Simulation summary

At the r2SCAN+U level, Sn$_2$MoO$_6$ (tin molybdenum oxide) (P4$_2$/mnm, #136) shows an effective mass of electrons of 24.00 m_0. At the r2SCAN+rVV10 shifted to the HSE06 gap level, C$_6$H$_7$O$_2$P (Pna2$_1$, #33) shows a long-wavelength index of refraction of 1.76, a high-frequency dielectric constant of 3.09, a RI at 589 nm of 1.80, a long-wavelength refractive-index anisotropy of 0.210, a birefringence at 589 nm of 0.238 and a V-number of 26. At the r2SCAN meta-GGA level, RuRhAl2 (P4/mmm) shows a reflectance dip wavelength of 660 nm and a reflectance R(λ$_{dip}$) of 35 %. According to r2SCAN meta-GGA, Ca$_2$Ir$_5$SnSi$_2$ (calcium iridium tin silicide) (P4/mbm, #127) has an interband imaginary permittivity ε″ at 0.5 eV of 70, an interband imaginary permittivity ε″ at 0.75 eV of 63, an interband imaginary permittivity ε″ at 1 eV of 40, an interband imaginary permittivity ε″ at 1.25 eV of 24, an interband imaginary permittivity ε″ at 1.5 eV of 18 and an interband imaginary permittivity ε″ at 2 eV of 17. At the r2SCAN+rVV10 level, SrRbSbCl$_6$ (P312, #149) shows an EFG V$_{zz}$ (Cl) of 9.88 ×10²¹ V/m², a η of the EFG at Cl of 0.28, a magnitude of the Cl quadrupole coupling constant of 19.5 MHz and a position of the highest-frequency peak in the chlorine NQR spectrum of 9.89 MHz. At the HSE06 hybrid DFT level, LaErS$_3$ (lanthanum erbium sulfide) (Pnma, #62) (remark: 4f levels left out) shows a calculated smallest direct band-gap energy E$_g$,dir of 1.62 eV. In experiments on LaErS3 (Pnma), the band gap is 1.6 eV (diffuse reflectance). According to r2SCAN meta-GGA, the Sr-Au-Sn compound Sr$_4$Au$_3$Sn (Pmm2, #25) has an ε′(633 nm) of -2.4 and an ε$_2$ at 633 nm of 9.9. According to r2SCAN meta-GGA, the Ag-Al compound Ag$_5$Al$_4$ (P$\bar{1}$, #2) has an ε′(633 nm) of -15 and an ε$_2$ at 633 nm of 31. According to r2SCAN+rVV10, UK$_2$OS$_3$ (Immm, #71) has a mean Bader atomic volume of potassium of 21.4 Å³, a mean Bader atomic volume of uranium of 16.3 Å³, a mean Bader atomic volume of oxygen of 14.9 Å³ and a mean Bader atomic volume of sulfur of 34.4 Å³. According to r2SCAN meta-GGA, Hf4AlGe (I422) has a rigidity modulus of 85.7 GPa, an E of 211 GPa, a transverse contraction ratio of 0.23, a density ρ of 11.5 g cm⁻³, a bulk modulus B of 130 GPa and an A$_U$ of 0.21. According to r2SCAN+rVV10, RbLuCuTe$_3$ (rubidium lutetium copper telluride) (Cmcm, #63) has a mean Bader atomic volume of rubidium of 28.5 Å³, a mean Bader atomic volume of lutetium of 15.2 Å³, a mean Bader atomic volume of copper of 15.9 Å³ and a mean Bader atomic volume of tellurium of 43.1 Å³. According to r2SCAN+rVV10, BiSb2Te3 (P-3m1) has a smallest antimony–antimony separation d$_{min}$ of 2.93 Å, a d$_{NN}$(Sb–Te) of 3.01 Å and a d$_{NN}$(Bi–Te) of 3.06 Å. At the r2SCAN meta-GGA level, MnPd$_2$Te$_2$ (manganese palladium telluride) (Ibam, #72) shows a volume per atom of 20.7 A^3/atom. According to r2SCAN meta-GGA, the La-Ir-In compound LaIrIn (P$\bar{6}$2m, #189) has a reflectance dip wavelength of 630 nm and a reflectance R(λ$_{dip}$) of 44 %. At the r2SCAN meta-GGA level, the La-Mg-Zn-In compound LaMgZn$_2$In (I$\bar{4}$m2, #119) shows a smallest zinc–zinc separation d$_{min}$ of 2.43 Å, a d$_{NN}$(Mg–Zn) of 2.76 Å, a d$_{NN}$(Zn–In) of 2.76 Å and a d$_{NN}$(La–Zn) of 3.36 Å. According to r2SCAN+U, Mn$_2$ZrF$_8$ (manganese zirconium fluoride) (I$\bar{4}$, #82) has a maximum spin moment within an atomic sphere of 4.22 μB and an energy of the lowest competing magnetic order relative to the lowest altermagnetic order of -0.2 meV per magnetic atom. At the r2SCAN+rVV10 level, C10H12O2S4W (P-1) shows a formation energy from the elements of -0.21 eV/atom. According to r2SCAN meta-GGA, Hf$_2$GeC (P6$_3$/mmc, #194) has a mean Bader charge on hafnium atoms of 1.71 e, a mean Bader charge on germanium atoms of -1.18 e and a mean Bader charge on carbon atoms of -2.24 e. At the r2SCAN+U level, CuAl$_2$O$_4$ (copper aluminum oxide) (I4$_1$/amd, #141) shows a mean Bader charge on copper atoms of 1.25 e, a mean Bader charge on aluminum atoms of 2.58 e and a mean Bader charge on oxygen atoms of -1.60 e. At the r2SCAN meta-GGA level, the Yb-Ni-Al compound YbNiAl$_2$ (Cmcm, #63) shows a color coordinate L* of 77, an a* of 2, a b* value of -1 and a chroma C* of 3. At the r2SCAN meta-GGA level, the Au-Zn-Al compound Au$_2$ZnAl$_6$ (Immm, #71) shows a ρλ along the worst axis of 16.3 ×10⁻¹⁶ Ω m². At the r2SCAN meta-GGA level, MgV$_2$Se$_4$ (magnesium vanadium selenide) (C2/m, #12) shows a stiffness coefficient c$_{46}$ of -3.9 GPa. According to r2SCAN meta-GGA, the Mn-Ir-Zn compound MnIrZn$_2$ (I4/mmm, #139) has a ⟨ε$_2$^inter⟩ (800–2500 nm) of 13. At the r2SCAN+rVV10 level, Rb$_3$SiTe$_3$ (C2/m, #12) shows a n(Rb 4p) per atom summed over filled states of 6.0, a rubidium 4p band centre (filled states only, valence band top at zero) of -11.07 eV, a n(Si 3p) per atom summed over filled states of 2.5, a n(Te 5s) per atom summed over filled states of 1.8, a tellurium 5s band centre (filled states only, valence band top at zero) of -9.99 eV and a n(Te 5p) per atom summed over filled states of 4.9. At the r2SCAN meta-GGA level, the V-Au compound VAu$_7$ (Fm$\bar{3}$m, #225) shows a volume per atom of 17.4 A^3/atom. According to r2SCAN meta-GGA, the Mössbauer hyperfine parameters of 119Sn in CaSn$_3$O$_{13}$P$_3$ (P2$_1$/m, #11) has a mean isomer shift δ with respect to CaSnO$_3$ or SnO$_2$ of 2.03 mm/s. At the r2SCAN+rVV10 level, K$_2$Sb$_4$S$_7$ (C2/c, #15) shows a bulk modulus of 23 GPa. At the r2SCAN meta-GGA level, the W-Pd compound WPd$_3$ (Pmmn, #59) shows a ⟨ε$_2$^inter⟩ (800–2500 nm) of 34. According to r2SCAN meta-GGA, the Yb-Hg-Sn compound YbHgSn (P6$_3$mc, #186) has a n(Sn 5s) per atom summed over filled states of 1.4, a centroid of the occupied Sn 5s PDOS (E$_F$ = 0) of -8.00 eV, a n(Sn 5p) per atom summed over filled states of 3.2 and a centroid of the occupied Sn 5p PDOS (E$_F$ = 0) of -2.87 eV. According to r2SCAN meta-GGA, the Ti-Ta-Ru compound TiTa$_5$Ru$_6$ (Immm, #71) has a DOS at E$_F$ of 0.77 per eV per atom. At the r2SCAN+U level, CrF$_2$ (chromium fluoride) (P2$_1$/c, #14) shows a stiffness coefficient c$_{46}$ of -9.6 GPa. According to r2SCAN meta-GGA, the 119Sn Mössbauer spectrum of LaIrPdSn2 (P4/nmm) has a mean isomer shift δ with respect to CaSnO$_3$ or SnO$_2$ of 1.62 mm/s.